DFT results

Calculations on VPdAu in No. 47 (+2% [001] uniaxial strain) with HSEsol yield an average DOS within approximately ±0.2 eV of the Fermi level of 0.404 states/eV per atom.
With LDA (VWN), we obtain for GaSb in No. 225 an average DOS within approximately ±0.2 eV of the Fermi level of 0.572 states/eV per atom and a mean Fermi speed of 11.48 10⁵ m/s.
With TM, we obtain for AuCo2Sn2 in No. 51 an average DOS within approximately ±0.2 eV of the Fermi level of 0.529 states/eV per atom, a spin polarization P close to the Fermi level of -9.24 % and a maximum local spin moment of 0.725 μB.
With r2SCAN+D3(BJ), we obtain for NdTe3 in Cmcm an average DOS within approximately ±0.2 eV of the Fermi level of 0.262 states/eV per atom, a spin polarization P close to the Fermi level of 25.35 % and a maximum local spin moment of 2.783 μB.
With LDA, we obtain for PdAuAg2Sn6 in P2 (-1.6% uniaxial strain along [100]) an average DOS within approximately ±0.2 eV of the Fermi level of 0.397 states/eV per atom.
With HSE06, we obtain for YCu in Cmcm (on the lattice of YAu) an average DOS within approximately ±0.2 eV of the Fermi level of 0.625 states/eV per atom, a mean Fermi speed of 3.173 10⁵ m/s, a Voigt–Reuss–Hill shear modulus of 15.08 GPa, an isotropic Young's modulus in the Voigt–Reuss–Hill (VRH) scheme of 40.53 GPa, a Poisson's ratio (Hill) of 0.344 and a vL (polycrystal) of 3.459 km/s. As measured, unstrained YCu (Pm-3m) has a Poisson's ratio of 0.3 (from measured elastic constants).
Calculations on SmPt2Zn2 in P4/mmm with r²SCAN yield an average DOS within approximately ±0.2 eV of the Fermi level of 1.785 states/eV per atom, a spin polarization P close to the Fermi level of 80.19 %, a Voigt–Reuss–Hill shear modulus of 37.36 GPa, an isotropic Young's modulus in the Voigt–Reuss–Hill (VRH) scheme of 100.7 GPa, an elastic constant C11 of 157.4 GPa and an elastic constant C12 of 55.92 GPa.
Calculations on TiAuAl in No. 194 (-1.5% biaxial strain parallel to (10-10)) with HSE06 yield an average DOS within approximately ±0.2 eV of the Fermi level of 0.604 states/eV per atom, a strain energy Es of 6.118 meV per atom and an average in-plane stress (σxx + σyy)/2 (tensile > 0) of -3.951 GPa.